Simulation summary

With DFT (LDA), we obtain for zinc-blende InP (F-43m) (+1.2% shear strain between [110] and [001]) a computed bandgap energy of 0.42 eV. In the lab, unstrained InP (F-43m) shows a band gap of 1.34 eV (298 K). Calculations on rock-salt MgSe with DFT (r2SCAN) (remark: without LO-TO splitting) yield an ω_max(Γ) of 183 cm-1. With PET-OMat-S (machine-learned potential), we obtain for SnPbSSe (Amm2, orthorhombic) (at a pressure of 2 GPa) a mean atomic volume of 26.0 Å³ per atom. With PBE+U, we obtain for barium manganese oxide (BaMn4O8) (I4/m, tetragonal) a mean atomic volume of 11.6 Å³ per atom. Calculations on 3C-AlN with PET-OMat-S+D3(BJ) (machine-learned potential) yield a mean atomic volume of 10.4 Å³ per atom. Experiment gives AlN (P63mc) a volume of 10.43 Å³/atom (diffraction). Calculations on platinum nickel aluminum arsenide (PtNiAlAs) (Pmn2_1, orthorhombic) (+1.5% (001) biaxial strain) with PET-MAD-S 1.6 (machine-learned potential) yield a mean atomic volume of 14.8 Å³ per atom. Calculations on magnesium cadmium fluoride (MgCdF4) (Cmmm, orthorhombic) (using the MgZnF4 cell parameters) with DFT (PBE) yield a softest optical mode frequency at q = 0 (negative if unstable) of -119.2 cm-1. Calculations on tin sulfide (SnS2) (P6_3/mmc, hexagonal) with PBE+D3(BJ) yield a calculated density of 4.584 g/cc, a nearest-neighbor distance averaged over all atoms of 2.624 Å, a lattice parameter a of 3.587 Å, a length of lattice vector c of 11.89 Å and a shortest interatomic distance involving Sn of 2.624 Å. In the lab, SnS2 (hexagonal, P-3m1) shows a density of 4.5 g/cm³. With DFT (PBEsol), we obtain for RhCu3 (Cmmm) (-0.75% biaxial strain in the (001) plane) a softest optical mode frequency at q = 0 (negative if unstable) of 90.96 cm-1. With rSCAN, we obtain for zirconium tantalum silicide (ZrTa7Si8) (Pmmm, orthorhombic) an average DOS within approximately ±0.4 eV of the Fermi level of 0.416 states/eV per atom. With DFT (LDA), we obtain for iron nickel boride (FeNiB) (Ima2, orthorhombic) (at a pressure of 16 GPa) a net magnetic moment μ of 0.53 μB/atom. With DFT (PBEsol), we obtain for RuRhAl intermetallic (P3m1, trigonal) (using the CoRhAl cell parameters) an average DOS within approximately ±0.2 eV of the Fermi level of 0.601 states/eV per atom and a Fermi-surface average of vF of 4.243 10⁵ m/s. With DFT (PBE), we obtain for CoNi3Cu2Sn2 (Pm) (remark: doubtful) a largest local magnetic moment (spin contribution) of 0.579 Bohr magnetons. With DFT (PBE), we obtain for Sr2Zn4TlIn intermetallic (R-3m, rhombohedral) (using the Sr2Hg4TlIn cell parameters) an average DOS within approximately ±0.2 eV of the Fermi level of 0.488 states/eV per atom. Calculations on LuSiGeNbO8 (I-4m2, tetragonal) with hybrid DFT (HSE06) yield a computed smallest direct gap of 4.732 eV. Calculations on wurtzite AlSb (+2.25% (0001) biaxial strain) with DFT (LDA) (remark: without LO-TO splitting) yield an ω_max(Γ) of 317 cm-1. Measurements on unstrained AlSb (F-43m) find a highest zone-centre phonon of 319 cm⁻¹ (infrared reststrahlen reflectivity).